Calculations on lanthanum substituting for lutetium (LaLu) in Lu₃TlC (Pm-3m) (substituted fraction x = 1/24) with r2SCAN meta-GGA yield a lattice parameter along the a axis of 4.775 Å, a mean distance between the dopant and its 2 nearest neighbours of 2.505 Å and a relative variation of the volume per atom of 1.573 %.
With r2SCAN meta-GGA, we obtain for Al substituting for Si (next to 2 Ge and 2 Si) in Ge3Si5 (P-4m2) (1 in 20) a lattice parameter along the a axis of 3.903 Å, a c-axis length of 11.12 Å, a mean distance between the dopant and its 4 nearest neighbours of 2.451 Å and a relative variation of the volume per atom of 0.775 %.
With r2SCAN meta-GGA, we obtain for Mg2ScSbO6 (R3) a lattice parameter along the a axis of 5.205 Å and a c-axis length of 14.03 Å.
With r2SCAN meta-GGA, we obtain for bromine substituting for sulfur (BrS) in Ac₂SH₄ (R-3m) (substituted fraction x = 1/7) a lattice parameter along the a axis of 4.205 Å, a c-axis length of 23.08 Å, a mean distance between the dopant and its 14 nearest neighbours of 3.220 Å and a relative variation of the volume per atom of 1.000 %.
With r2SCAN meta-GGA, we obtain for Ti₅Ru₄Al (P4/mmm) a lattice parameter along the a axis of 3.083 Å and a c-axis length of 15.47 Å.
Calculations on phosphorus substituting for oxygen (PO) (6-fold site) in Sr₆ZrO₈ (Fm-3m) (6.25% P substitution) with r2SCAN meta-GGA yield a lattice parameter along the a axis of 10.34 Å, a mean distance between the dopant and its 6 nearest neighbours of 2.749 Å and a relative variation of the volume per atom of 5.298 %.
Calculations on HfSnO₄ (I-4m2) with r2SCAN meta-GGA yield a lattice parameter along the a axis of 3.959 Å and a c-axis length of 10.59 Å.
With r2SCAN meta-GGA, we obtain for Ag₈P (I4/mmm) a lattice parameter along the a axis of 8.648 Å, a c-axis length of 4.116 Å, a calculated density of 9.643 g/cm^3, a ⟨dNN⟩ of 2.868 Å and a minimum nearest-neighbour distance of 2.864 Å.
Calculations on scandium substituting for magnesium (ScMg) in AlB2-type magnesium diboride (P6/mmm) (substituted fraction x = 1/24) with r2SCAN meta-GGA yield a lattice parameter along the a axis of 3.071 Å, a c-axis length of 3.514 Å, a mean distance between the dopant and its 12 nearest neighbours of 2.496 Å and a relative variation of the volume per atom of 0.299 %.
With r2SCAN meta-GGA, we obtain for fluorine substituting for oxygen (FO) in La₄MnOS₆ (P6₃mc) (substituted fraction x = 1/4) (remark: not the ground state) a lattice parameter along the a axis of 9.512 Å, a c-axis length of 6.854 Å, a mean distance between the dopant and its 4 nearest neighbours of 2.498 Å and a relative variation of the volume per atom of -0.144 %.
Calculations on W substituting for Mo (14-fold site) in Mo3Cr (P4/mmm) (1 in 24) with r2SCAN meta-GGA yield a lattice parameter along the a axis of 3.083 Å, a c-axis length of 6.161 Å, a mean distance between the dopant and its 14 nearest neighbours of 2.847 Å and a relative variation of the volume per atom of 0.051 %.
Calculations on ordered Cu₂Te₀.₅Se₂.₅ (Pmmn) with r2SCAN meta-GGA yield a lattice parameter along the a axis of 7.716 Å, a b-axis lattice constant of 8.280 Å and a c-axis length of 6.563 Å.
Calculations on Cr substituting for In in chalcopyrite AgInS2 (I-42d) (1 in 10) with r2SCAN meta-GGA yield a lattice parameter along the a axis of 5.896 Å, a c-axis length of 11.16 Å, a mean distance between the dopant and its 4 nearest neighbours of 2.305 Å and a relative variation of the volume per atom of -1.543 %.
With HSE06+D3, we obtain for CdZn2Se3 (P21/m) a lattice parameter along the a axis of 6.687 Å, a b-axis lattice constant of 4.246 Å, a c-axis length of 10.11 Å, a calculated density of 5.622 g/cm^3, a ⟨dNN⟩ of 2.534 Å and an interaxial angle β in the conventional cell of 98.77 degrees.
Calculations on Hf₂RuRh (Fm-3m) with r2SCAN meta-GGA yield a lattice parameter along the a axis of 6.480 Å.
With r2SCAN meta-GGA, we obtain for MgZn₃SeTe₃ (R3m) a lattice parameter along the a axis of 4.301 Å and a c-axis length of 42.04 Å.
Calculations on Zr₂V₃Al (R-3m) with r2SCAN meta-GGA yield a lattice parameter along the a axis of 5.085 Å and a c-axis length of 13.57 Å.
Calculations on ZnCdGa (P4/nmm) with r2SCAN meta-GGA yield a lattice parameter along the a axis of 3.962 Å, a c-axis length of 7.131 Å, a calculated density of 7.343 g/cm^3, a ⟨dNN⟩ of 2.655 Å and an average distance from Cd to its 5 nearest neighbors of 2.910 Å.
With r2SCAN meta-GGA, we obtain for Y4InSe3 (I4/mmm) a lattice parameter along the a axis of 5.892 Å and a c-axis length of 11.79 Å.
Calculations on bismuth substituting for tellurium (BiTe) (next to 2 Cd and 2 Zn) in ordered Cd₀.₂₅Zn₀.₇₅Te (P-4m2) (substituted fraction x = 1/16) with r2SCAN meta-GGA yield a lattice parameter along the a axis of 4.366 Å, a c-axis length of 12.69 Å, a mean distance between the dopant and its 4 nearest neighbours of 2.760 Å and a relative variation of the volume per atom of 0.268 %.
Calculations on lanthanum substituting for strontium (LaSr) (15-fold site) in Sr₃Ir₂Ga₄ (C2/m) (substituted fraction x = 1/12) with r2SCAN meta-GGA yield a lattice parameter along the a axis of 11.45 Å, a b-axis lattice constant of 4.455 Å, a c-axis length of 8.608 Å, a mean distance between the dopant and its 15 nearest neighbours of 3.395 Å and a relative variation of the volume per atom of -0.631 %.
With HSE06 hybrid DFT, we obtain for WZ indium(III) phosphide a lattice parameter along the a axis of 4.167 Å and a c-axis length of 6.831 Å. As measured, InP (P63mc) has a = 4.142, c = 6.801 Å (nanostructure, X-ray diffraction).
Calculations on arsenic substituting for germanium (AsGe) in BaAu₃Ge (C2/m) (substituted fraction x = 1/6) with GGA-PBEsol yield a lattice parameter along the a axis of 9.034 Å, a b-axis lattice constant of 9.061 Å, a c-axis length of 5.529 Å, a mean distance between the dopant and its 5 nearest neighbours of 2.606 Å and a relative variation of the volume per atom of -0.189 %.
With r2SCAN meta-GGA, we obtain for niobium substituting for hafnium (NbHf) in Hf₂Cr₃Si (P6₃/mmc) (substituted fraction x = 1/12) a lattice parameter along the a axis of 4.941 Å, a c-axis length of 8.239 Å, a mean distance between the dopant and its 16 nearest neighbours of 2.933 Å and a relative variation of the volume per atom of -0.601 %.